Simulation summary

Formula, Space group, Case, experiment, Theory, Volume per atom [Å³/atom]
SnGeC3, Cm, -, -, PET-OMat-S (machine-learned potential), 12.4
W4S5Se3, "Cm, No. 8", "Cm-ordered, unlike-pair fraction 50%", -, PBE+D3(BJ), 18.3
Cu3MgS3Se, "Pm, No. 6", -, -, GGA-PBE, 19.9
ZnGeN2, "R3m, No. 160", at 2.5 GPa, ZnGeN2 (Pna21) at ambient pressure: volume 11.40 Å³/atom (diffraction), GGA-PBEsol, 11.4
fcc Al, -, -, volume 16.60 Å³/atom (diffraction), SCAN, 16.0
Mg2Cd6S3Se5, Cm, -, -, r²SCAN, 26.9
In4PN3, "P-43m, No. 215", -, -, revPBE+D3(BJ), 17.9
MoHfN2, "P-3m1, No. 164", -1% biaxial strain parallel to (0001), -, DFT-LDA, 10.3
GaIn3Sb4, "P-43m, No. 215", -, -, MACE-MPA-0 (machine-learned potential), 34.4
Pb2Si, "Imm2, No. 44", -, -, GGA-PBEsol, 33.9
Na3HfF8, Cmcm, -, -, PET-OMAD-S (machine-learned potential), 15.6
IrRuW2O8, "Cmm2, No. 35", -, -, AM05, 10.9
Pd3CoGe2Si2, "Pm, No. 6", at 6 GPa, -, optB88-vdW, 14.7
Ge2C3, "R-3m, No. 166", at 3 GPa, -, DFT-LDA, 10.3
Zr2YNaO6, "Fm-3m, No. 225", -, -, MACE-MPA-0 (machine-learned potential), 14.2
AlGaNa2O4, "P-3m1, No. 164", -, -, DFT-LDA, 11.4